Crystal & Space group & System & Theory & Remark & Result & measured \\
\hline
Fe$_{3}$Si & Pm$\bar{3}$n & - & TPSS & - & spin polarization near E$_{F}$ -13.55 %; maximum spin magnetic moment on a single atom 2.234 μ_B & Fe3Si (Fm-3m): ordered moment 1.2 μB (for Fe) \\
Au$_{3}$Fe$_{2}$ & I4/mmm & - & r2SCAN & doubtful & spin polarization near E$_{F}$ -54.32 % & - \\
F$_{6}$Li$_{2}$V & P$\bar{3}$m1 & - & r2SCAN & - & spin polarization near E$_{F}$ 100 %; maximum spin magnetic moment on a single atom 1.005 μ_B & - \\
Fe3NiSb3As5 & Pm & - & PBE & - & spin polarization near E$_{F}$ 5.27 %; maximum spin magnetic moment on a single atom 0.562 μ_B & - \\
Te$_{2}$V & - & 2D form & revPBE & - & spin polarization near E$_{F}$ 78.08 % & - \\
La2TiGaO6 & P4/mmm & - & PBE & doubtful & spin polarization near E$_{F}$ 56.56 % & - \\
Co$_{4}$FeNi$_{3}$ & P$\bar{4}$m2 & - & PBE & - & spin polarization near E$_{F}$ -69.81 %; maximum spin magnetic moment on a single atom 2.684 μ_B & - \\
beta-CoH$_{2}$O$_{2}$ & - & - & LDA & - & spin polarization near E$_{F}$ -100 %; maximum spin magnetic moment on a single atom 2.523 μ_B & - \\
CoFeMnPt & P4mm & uniaxial strain ε = -1.5% along [001] & PBEsol & doubtful & spin polarization near E$_{F}$ -44.16 % & - \\
KLaRu2O6 & P4/mmm & +2.4% uniaxial strain along [001], other dimensions held & PBE & doubtful & spin polarization near E$_{F}$ 21.00 %; maximum spin magnetic moment on a single atom 0.806 μ_B & - \\
Ni$_{3}$Pd & Pmmn & - & PBE & - & spin polarization near E$_{F}$ -83.03 %; maximum spin magnetic moment on a single atom 0.788 μ_B; energy per atom referenced to the Fm$\bar{3}$m structure -73.36 meV/atom & - \\
Fe2AlO4 spinel & Fd-3m & - & PBEsol & doubtful: the average over energy may be far from the value at the Fermi level itself, and can even change the other way & spin polarization near E$_{F}$ -71.77 % & - \\
Co$_{4}$Fe$_{3}$Ni$_{2}$Si$_{3}$ & P$\bar{3}$m1 & - & LDA & - & spin polarization near E$_{F}$ -52.89 %; maximum spin magnetic moment on a single atom 2.666 μ_B & - \\
CoCs$_{2}$F$_{6}$Na & Fm$\bar{3}$m & uniaxial strain ε = -1.5% along [111] & PBEsol & - & spin polarization near E$_{F}$ -100 %; maximum spin magnetic moment on a single atom 3.085 μ_B; strain energy E$_{s}$ 0.670 meV/atom; tension-positive uniaxial stress -0.925 GPa & - \\
LiMg$_{6}$MnO$_{8}$ & P4/mmm & (100) biaxial strain, ε = +1% & PBEsol & doubtful: the average over energy may be far from the value at the Fermi level itself, and can even change the other way & spin polarization near E$_{F}$ 51.48 % & - \\
L12 Ni$_{3}$Pt & - & using the PtCu$_{3}$ cell parameters & PBEsol & - & spin polarization near E$_{F}$ -75.39 %; maximum spin magnetic moment on a single atom 0.735 μ_B & - \\
FeN$_{2}$Pb$_{2}$ & I4/mmm & - & rev-vdW-DF2 & doubtful & spin polarization near E$_{F}$ -11.58 % & - \\
Ba2RuNbO6 & P4/mmm & - & PBEsol & doubtful & spin polarization near E$_{F}$ -23.37 % & - \\
Lu2MoN2O2 & P-6m2 & at 2.5 GPa & PBE & doubtful & spin polarization near E$_{F}$ -21.79 % & - \\
Al$_{4}$Eu & I4/mmm & - & LDA & doubtful & spin polarization near E$_{F}$ 28.08 % & - \\
AsMn$_{2}$P & Pmn2$_{1}$ & (001) biaxial strain, ε = +3% & PBE & - & spin polarization near E$_{F}$ -39.61 %; maximum spin magnetic moment on a single atom 1.802 μ_B & - \\
CuO$_{6}$Pb$_{2}$Zn & R3 & - & PBE & - & spin polarization near E$_{F}$ -87.10 % & - \\
O$_{6}$RuSr$_{2}$Ti & P4/mmm & (001) biaxial strain, ε = +0.8% & r2SCAN & doubtful & spin polarization near E$_{F}$ -88.92 %; maximum spin magnetic moment on a single atom 1.427 μ_B & - \\
AlO$_{3}$V & R32 & (0001) biaxial strain, ε = +1% & AM05 & - & spin polarization near E$_{F}$ 99.97 %; maximum spin magnetic moment on a single atom 1.827 μ_B & - \\